First-principles data

With PBEsol, we obtain for orthorhombic LuCrO3 (+3% biaxial strain in the (001) plane) (remark: not the ground state) a cell volume per atom of 10.8 Å³ per atom.

Calculations on Ga5P2As2Sb in R3m with GFN1-xTB (tight binding) yield a cell volume per atom of 24.3 Å³ per atom.

With r²SCAN+D4, we obtain for InCu3O2 in Cmme a cell volume per atom of 14.9 Å³ per atom.

As measured, unstrained Pd (Fm-3m) has a volume of 14.75 Å³/atom (diffraction). Calculations on hexagonal close-packed Pd (-2% biaxial strain in the (10-10) plane) with rev-vdW-DF2 yield a cell volume per atom of 15.0 Å³ per atom.

Calculations on Cd2MgTe3 in I-4m2 with PET-OMat-S+D3(BJ) (machine-learned potential) yield a cell volume per atom of 34.1 Å³ per atom.

With PBEsol, we obtain for Ru2HgSi in P4/mmm (-1.2% uniaxial strain along [110]) a cell volume per atom of 14.5 Å³ per atom.

As measured, VC (Fm-3m) has a volume of 9.14 Å³/atom (diffraction). Calculations on rock-salt VC in Fm-3m with LDA yield a cell volume per atom of 8.6 Å³ per atom.

Calculations on W2SSeTe2 in P3m1 with rev-vdW-DF2 yield a cell volume per atom of 22.2 Å³ per atom.

With rev-vdW-DF2, we obtain for AlB3N4 in Imm2 (at 3 GPa) a cell volume per atom of 9.6 Å³ per atom.

With PBEsol, we obtain for SrAg2As2 in P4/nmm a cell volume per atom of 21.5 Å³ per atom.

With PET-MAD-S 1.6+D3(BJ) (machine-learned potential), we obtain for Mo2S3Se in C2/m (+0.8% biaxial strain in the (100) plane) a cell volume per atom of 18.9 Å³ per atom.

With PBEsol, we obtain for Ag2GaAlS4 in I-4 (+2.4% biaxial strain in the (001) plane) a cell volume per atom of 21.0 Å³ per atom.

With PBE, we obtain for Ni16Cd6Ge7 in Fm-3m a cell volume per atom of 13.5 Å³ per atom.

In experiments on YTaO4 (P2/c), the volume is 12.21 Å³/atom (diffraction). With PBEsol, we obtain for M'-type YTaO4 (started as P2/c) a cell volume per atom of 12.1 Å³ per atom.

With AM05, we obtain for Pb2GeSSe2 in Immm a cell volume per atom of 26.2 Å³ per atom.

With PBEsol, we obtain for perovskite RbMnF3 in Pm-3m a cell volume per atom of 14.9 Å³ per atom.

With PET-OMAD-S (machine-learned potential), we obtain for Ni2Ge in P63/mmc (+1% uniaxial strain along [0001]) a cell volume per atom of 11.5 Å³ per atom.

Calculations on zinc-blende SiGe with PBEsol yield a cell volume per atom of 21.4 Å³ per atom.

Calculations on CaGd3Si8 in R32 with PBE+U yield a cell volume per atom of 21.0 Å³ per atom.

Calculations on Sc3InYN5 in R3m with SevenNet-0 (machine-learned potential) yield a cell volume per atom of 12.4 Å³ per atom.

As measured, KBr (Fm-3m) has a volume of 35.69 Å³/atom (diffraction). Calculations on NaCl-type KBr with PBE yield a cell volume per atom of 37.7 Å³ per atom.

Calculations on GaAl2P3 in P3m1 with PBE+D3 yield a cell volume per atom of 20.6 Å³ per atom.

In experiments on unstrained Bi2O2Se (I4/mmm), the volume is 18.49 Å³/atom (diffraction). With PBEsol, we obtain for Bi2O2Se in I4/mmm (+1.6% biaxial strain in the (001) plane) a cell volume per atom of 18.6 Å³ per atom.

With GFN1-xTB (tight binding), we obtain for SiGe7 in I-42m a cell volume per atom of 24.0 Å³ per atom.

Calculations on In3NPAs in P3m1 (-0.75% uniaxial strain along [0001]) with PET-OMat-S (machine-learned potential) yield a cell volume per atom of 23.7 Å³ per atom.

Calculations on Sn3SiS8 in Pmmm with PBE yield a cell volume per atom of 22.8 Å³ per atom.

With PBE+D3(BJ), we obtain for CdHgAsCl in P3m1 a cell volume per atom of 30.0 Å³ per atom.

Calculations on Pt5Co4Pd in P4/m with EAM (force field) yield a cell volume per atom of 13.2 Å³ per atom.

With rigid-ion Morse (force field), we obtain for MgZnO2 in P3m1 (-1.5% uniaxial strain along [1-100]) a cell volume per atom of 11.8 Å³ per atom.

With PBE, we obtain for PdNiSi2 in Pmc21 a cell volume per atom of 13.6 Å³ per atom.

With PBE, we obtain for CoPdNi2 in C2/m a cell volume per atom of 12.1 Å³ per atom.

With PBEsol, we obtain for PtCoNiSi6 in P3m1 (at 4.5 GPa) a cell volume per atom of 13.4 Å³ per atom.